Q: What does r2SCAN+U give for NaPr2MnTi2O9 [P1]?
A: The bulk modulus K is 161 GPa.

Q: What does r2SCAN give for NdBi2TiNbO9 [P21]?
A: The bulk modulus K is 85 GPa.

Task: estimate the r2SCAN+rVV10 result for ordered PbSe0.5S0.5 [R-3m].
Answer: bulk modulus K 57 GPa

Q: What does r2SCAN+rVV10 give for W5N6 [P63/mcm]?
A: The bulk modulus K is 360 GPa.

Q: What does r2SCAN give for SnVO2 [R-3m]?
A: The bulk modulus K is 133 GPa.

Q: What does r2SCAN give for NaLiZnO2 [C2/m]?
A: The bulk modulus K is 59 GPa.

Task: estimate the r2SCAN result for Ti5In3 [P4/mmm].
Answer: bulk modulus K 101 GPa

Q: What does r2SCAN give for GaAl2P3 [Cc]?
A: The bulk modulus K is 89 GPa.

Task: estimate the r2SCAN result for ScAg2Cd [Fm-3m].
Answer: bulk modulus K 92 GPa

Q: What does r2SCAN give for Sr2ZnWO6 [P21/c]?
A: The bulk modulus K is 151 GPa.

Task: estimate the r2SCAN+U+rVV10 result for NiSiO3 [R-3].
Answer: bulk modulus K 247 GPa

Q: What does r2SCAN give for Rb2Ca(CO3)2 [R-3m]?
A: The bulk modulus K is 47 GPa.

Q: What does r2SCAN give for Hf3P [I-4]?
A: The bulk modulus K is 143 GPa.

Task: estimate the r2SCAN result for LiTmSiO4 [Pnma].
Answer: bulk modulus K 99 GPa

Task: estimate the r2SCAN result for Ti2Pd9Sb [P4/mmm].
Answer: bulk modulus K 182 GPa

Task: estimate the r2SCAN result for SrZnOSe [P6_3mc].
Answer: bulk modulus K 63 GPa

Task: estimate the r2SCAN result for Gd2MgPtO6 [P2_1/c].
Answer: bulk modulus K 177 GPa

Task: estimate the r2SCAN result for Li24CuNb7O28 [P1].
Answer: bulk modulus K 92 GPa

Task: estimate the r2SCAN result for CaHfRh4Si4 [P4/mmm].
Answer: bulk modulus K 166 GPa

Task: estimate the r2SCAN+D4 result for SbTe2 [P2_1/m].
Answer: bulk modulus K 21 GPa

In the lab, TlBiSe2 (R-3m) shows a bulk modulus of 35.1 GPa (powder, equation of state under pressure).
Task: estimate the r2SCAN result for TlBiSe2 [R-3m].
Answer: bulk modulus K 40 GPa

Q: What does r2SCAN give for NaNi6Ge4 [R-3m]?
A: The bulk modulus K is 152 GPa.

Q: What does r2SCAN+U give for SnMo7(P2O7)8 [P-1]?
A: The bulk modulus K is 61 GPa.

Q: What does r2SCAN give for Lu8CuGe3O20 [P1]?
A: The bulk modulus K is 94 GPa.

Q: What does r2SCAN give for Rb2AgAsS4 [P-1]?
A: The bulk modulus K is 18 GPa.

Q: What does r2SCAN+rVV10 give for NbZn2Ga [P4/mmm]?
A: The bulk modulus K is 145 GPa.

Q: What does r2SCAN give for Y3Sb2S [P-3m1]?
A: The bulk modulus K is 72 GPa.

Task: estimate the r2SCAN result for Sr3HoRhO6 [R-3c].
Answer: bulk modulus K 119 GPa

Q: What does r2SCAN give for Zr3CP [Cmcm]?
A: The bulk modulus K is 165 GPa.

Q: What does r2SCAN+U give for TmFeO3 [Pnma]?
A: The bulk modulus K is 200 GPa.

Task: estimate the PBEsol result for Ba15MnHf16O48 [I4mm].
Answer: bulk modulus K 161 GPa

Task: estimate the r2SCAN result for Fe5Ni6Si [Pmmm].
Answer: bulk modulus K 200 GPa